Computed values

Q: What does PBEsol give for YSc2InN4 (space group Pmmm)?
A: The isotropic shear modulus μ (Hill approximation) is 117.8 GPa, the polycrystalline Young's modulus (Hill) is 293.2 GPa, the νH is 0.244, the polycrystalline longitudinal sound velocity is 7.697 km/s and the S-wave velocity of the polycrystalline material is 4.478 km/s.

Task: estimate the r2SCAN result for Ga5P3As2 (space group Imm2).
Answer: polycrystalline longitudinal sound velocity 5.768 km/s, S-wave velocity of the polycrystalline material 3.412 km/s and θD from the mean sound velocity 406.7 K

Q: What does PBEsol+D3(BJ) give for Al5Bi2AsSe3 (space group Pmm2)?
A: The atomic volume is 27 Å3/atom.

Q: What does MS-PBEl give for CaLaZr2O6 (space group R32)?
A: The formation enthalpy is -3.2 eV per atom.

Q: What does PET-OMat-S (machine-learned potential) give for LiVCoAl (space group F-43m) (-1.2% biaxial strain parallel to (001))?
A: The strain-induced change in total energy is 2.718 meV atom⁻¹ and the mean biaxial stress (tension positive) is -3.060 GPa.

Q: What does PET-MAD-S 1.6 (machine-learned potential) give for Ba2ZrSnO6 (space group I4/m)?
A: The mean κ_lat (T = 300 K) is 9.336 W/(m K), the κL (⊥ c, 300 K) is 9.579 W/(m K), the lattice thermal conductivity κL along c at room temperature is 8.848 W/(m K) and the direction-averaged lattice contribution to the thermal conductivity at room temperature with every element isotopically pure is 9.459 W/(m K).

Task: estimate the PET-OMat-S (machine-learned potential) result for Pt2CuIn (space group P4/mmm).
Answer: formation enthalpy -0.4 eV per atom

Task: estimate the PBEsol result for LaNbO4 (space group I41/amd).
Answer: calculated Eg^dir 4.294 eV
Experimentally, LaNbO4 (C2/c) has an optical gap of 4.35 eV (from a fit that allows for excitons, at an unstated temperature, by diffuse reflectance, on a powder).

Q: What does SevenNet-l3i5 (machine-learned potential) give for LaZnSi (space group I41md)?
A: The elastic stiffness c44 is 29.14 GPa, the νH is 0.327, the polycrystalline longitudinal sound velocity is 4.461 km/s, the S-wave velocity of the polycrystalline material is 2.261 km/s and the θD from the mean sound velocity is 267.3 K.

Q: What does LDA give for MnFeAl2 (space group P4/mmm) (+2% biaxial strain parallel to (100))?
A: The magnetization M is 0.6 μ_B/atom.
In the lab, unstrained MnFeAl2 (alloy, Pm-3m) shows a saturation moment per atom of 0.4725 μB (5 K, vibrating sample magnetometry).

Q: What does PBEsol give for Ra2LaMoO6 (space group Fm-3m) (ε_biax = -1.5% in the (001) plane, all other strains zero)?
A: The lowest Γ-point phonon frequency excluding acoustic modes (imaginary reported as negative) is -78.47 cm-1.

Task: estimate the PBEsol result for Ti4Pd (space group I4/mmm).
Answer: formation enthalpy -0.2 eV per atom

Q: What does PBEsol give for Si6Ge5C (space group P31m)?
A: The atomic volume is 19 Å3/atom.

Q: What does LDA give for CsBaAs (space group P4/nmm)?
A: The formation enthalpy is -0.9 eV per atom.

Task: estimate the HSE06 result for Pb5S4Te (space group R-3m) (-2% biaxial strain parallel to (11-20)).
Answer: atomic volume 27 Å3/atom

Task: estimate the PBEsol result for Ag3TaSe2Te2 (space group Cmm2).
Answer: atomic volume 30 Å3/atom

Q: What does PBEsol give for Ba2Cd3Ge (space group R-3m)?
A: The formation enthalpy is -0.4 eV per atom.

Task: estimate the PBEsol result for SrO2 (space group C2/c) (external pressure of 5 GPa).
Answer: lattice parameter a 7.346 Å, b 3.476 Å, lattice parameter c 7.357 Å, crystallographic density Dx 5.074 g/cm³, mean nearest-neighbour (NN) spacing 1.820 Å and shortest O nearest-neighbour distance 1.480 Å
Experimentally, SrO2 (tetragonal, I4/mmm) at ambient pressure has a density of 4.7 g/cm³.

Task: estimate the PBEsol+D3(BJ) result for HgGa4P4Se (space group R3m).
Answer: calculated Eg^dir 0.666 eV

Q: What does PET-OMAD-S (machine-learned potential) give for CsRb4ICl4 (space group Imm2)?
A: The atomic volume is 39 Å3/atom.

Task: estimate the PBEsol result for WPt2Cu (space group P4/mmm) (+0.75% biaxial strain parallel to (100)).
Answer: atomic volume 14 Å3/atom

Task: estimate the HSE06 result for InAl3Sb2As2 (space group Cm) (-0.8% biaxial strain parallel to (010)).
Answer: atomic volume 27 Å3/atom

Q: What does PBEsol give for Ba2PdH4 (space group I4/mmm) (remark: without LO-TO splitting)?
A: The highest-frequency Γ mode without LO–TO splitting is 1728 cm-1.

Q: What does r²SCAN+D3(BJ)-ATM give for CaMg2H6 (space group P4/mmm) (+2.4% biaxial strain in the (110) plane)?
A: The atomic volume is 12 Å3/atom.